Within r2SCAN, Ta3ZrTi2N6 [P4/mmm] is found to have a formation energy of -1.47 eV per atom.
Within PBEsol+D3(BJ), BaGa2B2O7 [R32] (remark: doubtful) is found to have a hole mass (harmonic mean over directions) of 7.569 m_e.
Ca2Sn2SbP [P4mm] was studied in r2SCAN, where its resistivity from phonons at 300 K (in the basal plane) equals 26.25 μΩ cm, its resistivity from phonons at 300 K (along c) equals 221.0 μΩ cm, its electron-phonon coupling constant λ equals 0.486 and its electrons' mean free path at 300 K equals 7.495 nm.
Within MACE-MPA-0 (machine-learned potential), LaEr2Al [P4/mmm] is found to have a lowest optical phonon at the zone centre (negative if imaginary) of 60.23 cm⁻¹.
Al3As2Sb [I-4m2] was studied in PET-OMat-S+D3(BJ) (machine-learned potential), where its formation energy equals -0.27 eV per atom.
GaAl2B2N5 [Cm] was studied in PET-MAD-S 1.6 (machine-learned potential), where its bulk modulus equals 251 GPa.
FeAlGa [Fdd2] was studied in SOGGA, where its formation energy equals -0.31 eV per atom.
MgHfN2 [I4_1/amd] was studied in SG4, where its volume equals 11.0 Å³ per atom.
Within SOGGA11, orthorhombic NiGe is found to have a volume of 14.4 Å³ per atom. Experiment gives NiGe (Pnma) a volume of 13.40 Å³/atom (diffraction).
ZnIn3AsTe4 [P1] was studied in r2SCAN+D4 (remark: without LO-TO splitting), where its highest zone-center phonon frequency equals 222 cm⁻¹.
NbMoNi4Si6 [Pm] was studied in r2SCAN (remark: doubtful: the cell and its end members may not have kept one structure), where its energy of mixing from MoNi2Si3 and NbNi2Si3 in the R3m structure equals -3.110 meV/atom.
Within r2SCAN+rVV10, L12-ordered CoPt3 (+3% biaxial (001) strain at constant perpendicular cell length) (remark: doubtful: the run may have ended in a false, metastable or unconverged electronic or spin state) is found to have a density of states within about 0.2 eV of the Fermi level of 1.177 states/eV per atom, a mean Fermi velocity of 3.195 10⁵ m/s, a spin polarisation near the Fermi level of -46.16 % and a largest spin moment on one atom of 2.324 μB. As measured, unstrained CoPt3 (Cu3Au type, Pm-3m) has an ordered moment of 1.64 μB (for Co, atomically ordered).